Simulation summary

Compound  Symmetry  System  Functional  Remark  Result  experiment
AlKO6Ru2  Imm2  biaxially strained by -0.5% in the (001) plane  r²SCAN  doubtful: the average over energy may be far from the value at the Fermi level itself, and can even change the other way  D(E) averaged from about 0.2 eV below to about 0.2 eV above E_F 0.573 states/eV per atom  -
Sr2SnZrO6  Fm-3m  -  WC  -  theoretical E_g^dir 3.942 eV  -
GeS  -  sheet, on the lattice of GeSe  HSE06@PBE  -  theoretical band-gap energy 2.13 eV  -
Ga4S3Se  P3m1  biaxially strained by -0.75% in the (0001) plane  GGA-PBE  -  reciprocal of the direction-averaged inverse hole effective mass 0.368 m0  -
In2PSb  R3m  -  PET-MAD-S 1.6 (machine-learned potential)  -  elastic modulus C44 21.17 GPa  -
Na4O4Sn  P-1  -  GGA-PBE  -  m_e* 0.38 m0  -
Al5As4Sb  R3m  uniaxially strained by +1.6% along [0001]  PET-OMat-S (machine-learned potential)  -  volume 25.0 Å3/atom  -
CuNb  R-3m  -  revPBE  doubtful: it includes the strain energy of another functional's geometry  formation energy per atom 0.26 eV/atom  -
MnCo  Pm-3m  -  optB86b-vdW  -  magnetic moment 2.00 μB per atom  -
Na2PdC2  P-3m1  +1.2% biaxial strain in the (0001) plane  GGA-PBEsol  without LO-TO splitting  ω_max(Γ) 1843 cm^-1  unstrained Na2PdC2 (P-3m1): highest zone-centre phonon = 1862 cm⁻¹ (powder, Raman)
In3AlN4  P-43m  -  GGA-PBEsol  -  ρ 6.306 g/cm3; ⟨d_NN⟩ 2.007 angstrom; lattice parameter a 4.828 angstrom; ⟨d_NN⟩ (In site, 4-fold coordination) 2.154 angstrom  -
PtSe4Zr  P2/c  biaxially strained by -0.5% in the (100) plane  PBE+D3(BJ)  -  strain-induced change in total energy 0.380 meV per atom; mean biaxial stress (tension positive) -0.541 GPa  -
BiSbTl2  P4/mmm  uniaxially strained by +2% along [001]  GGA-PBEsol  -  volume 29.2 Å3/atom  -
AlAsBrCu  I212121  -  LDA  -  m_e* 0.16 m0  -
smithsonite (CO3Zn)  -  under an applied pressure of 15 GPa  GGA-PBEsol  -  lowest zone-center optical phonon frequency (negative if imaginary) 143.1 cm^-1; average ε_∞ 3.564; n_avg (long-wavelength limit, mean over directions) 1.888; linear birefringence (e-ray index minus o-ray index) -0.264  CO3Zn (R-3c) at ambient pressure: refractive index = 1.7; CO3Zn (smithsonite, R-3c) at ambient pressure: size of the birefringence = 0.228 (at 589 nm)
As2Cr2I2V  C2/m  +2% (001) biaxial strain, out-of-plane dimension fixed  SevenNet-0 (machine-learned potential)  -  strain-induced change in total energy 5.147 meV per atom; mean biaxial stress (tension positive) 1.746 GPa  -